| formula | space group | case | lab value | functional | remark | result |
|---|---|---|---|---|---|---|
| LiBiF6 (lithium hexafluorobismuthate) | R-3 | - | - | PBE+D3 | - | calculated band gap 2.9 eV |
| InGaAs2 | P3m1 | on the lattice of InGaP2 | Ga0.5In0.5As (alloy, F-43m): band gap 0.72 eV (polycrystal, 300 K, direct, n = 5e16 to 2.5e18 cm-3, photoconductivity) | HSE06 hybrid DFT | - | calculated smallest direct gap 0.858 eV |
| Sr3NiVO7 | I4mm | - | - | PBE+U | - | lattice constant a 3.846 Å; lattice constant c 21.06 Å |
| RhAl2 | Fm-3m | - | - | DFT (PBEsol) | without LO-TO splitting | highest zone-center phonon 311 cm⁻¹ |
| orthorhombic PVO4 | Cmcm | under uniaxial strain of -3.6% in the [100] direction | - | PW91 | not the ground state | magnetic moment 0.3 μB per atom |
| ZnSiN2 (zinc silicon nitride) | R3m | -3% (0001) biaxial strain | - | DFT (PBE) | - | lowest optical phonon at the zone centre (negative if imaginary) 159.5 cm⁻¹ |
| Cd2AsCl | P3m1 | - | - | MACE-MPA-0 (machine-learned potential) | doubtful: it relaxed to a cell whose proportions differ from the given one's by over 8% | volume 32 Å³ per atom |
| HfSnS4 | Cm | - | - | MACE-MPA-0 (machine-learned potential) | - | lowest optical phonon at the zone centre (negative if imaginary) 17.85 cm⁻¹ |
| ordered Zn0.5Hg0.5S | P3m1 | - | - | DFT (PBE) | - | elastic Debye temperature 224.3 K |
| MnP-type nickel monosilicide | Pnma | +2.4% (001) biaxial strain | unstrained NiSi (Pnma): volume 12.10 Å³/atom (diffraction) | DFT (PBE) | - | volume 13 Å³ per atom |
| Na4Mg2CS2 | P4/mmm | - | - | PET-OMat-S (machine-learned potential) | - | elastic constant C11 64.16 GPa; elastic constant C12 26.18 GPa; elastic constant C13 12.76 GPa; elastic constant C33 36.61 GPa; elastic constant C44 14.72 GPa |
| CdMnSe2 | R-3m | - | - | MACE-MPA-0 (machine-learned potential) | - | elastic constant C44 25.29 GPa |
| ordered Sn0.25Ge0.25Si0.5O2 | Imm2 | -2% (001) biaxial strain | - | SevenNet-l3i5 (machine-learned potential) | - | energy relative to the unstrained cell 7.526 meV/atom; mean in-plane stress, positive in tension -6.400 GPa |
| ordered Cd0.5Hg0.5Se0.5Te0.5 | P3m1 | - | - | MACE-MPA-0 (machine-learned potential) | - | volume 34 Å³ per atom |
| Ca2FePO6 | Cmc21 | - | - | PBE+U | - | magnetic moment 0.0 μB per atom |
| 3R-indium monoselenide | - | - | - | PBE+D3(BJ) | - | volume 29 Å³ per atom |